HSE run on Ba3Hf2SnO9 (space group P4/mmm) finished: calculated min. direct gap = 4.082 eV
GW (G0W0@LDA) run on fluorite-type SrCl2 (space group Fm-3m) finished: calculated min. direct gap = 8.086 eV; vs experiment: band gap = 7.5 eV
LDA run on ordered Hg0.25Zn0.75S (space group P3m1), -0.75% biaxial strain in the (0001) plane finished: calculated min. direct gap = 0.586 eV
GFN1-xTB (tight binding) run on SiC (space group R-3m) finished: calculated min. direct gap = 1.801 eV; vs experiment: SiC (cubic, F-43m): smallest direct gap = 6.0 eV (300 K)
WC run on BiSbSe3, 2D slab finished: calculated min. direct gap = 1.014 eV
HSEsol run on HfZrGe2O8 (space group Cm) finished: calculated min. direct gap = 5.819 eV
PBE0 run on CdSeO4 (space group F-43m), at 1.5 GPa finished: calculated min. direct gap = 4.828 eV
HSE06@PBE run on ZnSe (space group P63mc), on the lattice of ZnS finished: calculated min. direct gap = 3.202 eV; vs experiment: unstrained ZnSe (wurtzite, P63mc): band gap = 2.83 eV
HSE06@PBE run on ordered In1.5Ga0.5S3 (space group R3), +0.75% uniaxial strain along [11-20] finished: calculated min. direct gap = 1.174 eV
GW (G0W0@PBE) run on cubic WO3, -2% biaxial strain in the (001) plane finished: calculated min. direct gap = 1.986 eV; vs experiment: unstrained WO3 (P21/c): smallest direct gap = 3.5 eV (direct optical gap, photoelectrochemical)
HSE run on ordered Sn0.3Si0.7 (space group R3m) finished: calculated min. direct gap = 0.684 eV
GGA-PBEsol run on HfGeO4 (space group C2/m) finished: calculated min. direct gap = 3.727 eV
GGA-PBEsol run on Ba3ZrTi2O9 (space group P4/mmm), +1.5% shear strain between [110] and [001] finished: calculated min. direct gap = 1.891 eV
HSE run on ZrPtS2Se2, 2D slab finished: calculated min. direct gap = 1.718 eV
GGA-PBEsol run on Ba3Y2S6 (space group I4/mmm), +1.12% shear strain between [100] and [001] finished: calculated min. direct gap = 1.542 eV
LDA run on anatase-type ZrO2 finished: calculated min. direct gap = 4.123 eV; vs experiment: ZrO2 (monoclinic, P21/c): smallest direct gap = 5.3 eV (electron energy loss spectroscopy)